* Cu2WTe4 (space group P-42c): r²SCAN+rVV10 theoretical density 6.99 g/cm3, formation energy ΔEcp relative to the most competing phases 46 meV/atom, E_coh 3.85 eV per atom
* KGa3O5 (space group Pna21): DFT (r2SCAN) formation energy per atom -2.04 eV per atom
* Sc2AlSi2 (space group P4/mbm): DFT-PBEsol mean formation energy of a set of vacancies 1.59 eV
* Fe2O5P (space group Pnma, orthorhombic): r²SCAN+U theoretical density 4.13 g/cm3, formation energy ΔEcp relative to the most competing phases 1 meV/atom; vs lab value: density = 4.18 g/cm³ (single crystal, direct density measurement)
* V4TiMnO14 (space group P-3, trigonal): r²SCAN+U formation energy per atom -2.38 eV per atom
* Ca3Al2Hf2SiO12 (space group I4122), site: Ca2: an estimate of Ce³⁺'s light (PBEsol ΔSCF and a learned potential's force constants) estimated Stokes shift of the Ce³⁺ emission 0.23 eV, predicted full width at half maximum of each of the two Ce³⁺ emission sub-bands at 300 K 202 meV
* Ba6Ti4O15 (space group P4/nmm, tetragonal): r²SCAN+rVV10 mean surface energy of the equilibrium morphology 0.81 J m⁻², relative area of the most exposed facet family in the Wulff construction 54 %, flatness of the equilibrium crystal habit 2.23, elongation of the equilibrium crystal shape 1, ECS sphericity 0.80, energy of formation of a 5 nm nanocrystal -3.167 eV per atom
* Zn4Cu2LaCa3Sr2Si6(13-2) slab (space group C2/m, monoclinic): DFT (r2SCAN) E_surf 1.03 J m⁻²
* AgZn2AlTeS3 (space group Pmn21): DFT (r2SCAN) volume per atom 22.6 Å3/atom
* PdTi6Ge (space group Pm-3, cubic), interstitial He atom: DFT (r2SCAN) Eb of one added He atom -2.66 eV, V(host + one He atom) − V(host) 6.4 Å3, difference in total cell magnetic moment (with minus without one interstitial He atom) -5.03 μB
* GaMg2AgSe4 (space group I-42m, tetragonal): r²SCAN+rVV10 formation energy per atom -0.98 eV per atom
* Ta2NbCo3Si3 (space group Imm2): DFT (r2SCAN) shear modulus μ 123 GPa, Young modulus 310 GPa
* MoAlSb11As11Te36 (space group P1, triclinic): r²SCAN+rVV10 theoretical density 6.09 g/cm3, formation energy ΔEcp relative to the most competing phases 37 meV/atom, E_coh 2.80 eV per atom, density of states at the Fermi level 0.00 per eV per atom
* CuLuO2 (space group R-3m, rhombohedral): DFT (r2SCAN) formation energy per atom -2.57 eV per atom
* Bi2InNaRb2 (space group Ibam, orthorhombic): r²SCAN+rVV10 volume per atom 37.8 Å3/atom
* PbBi30TcSe40S8 (space group P1): r²SCAN+rVV10 formation energy ΔEcp relative to the most competing phases 100 meV/atom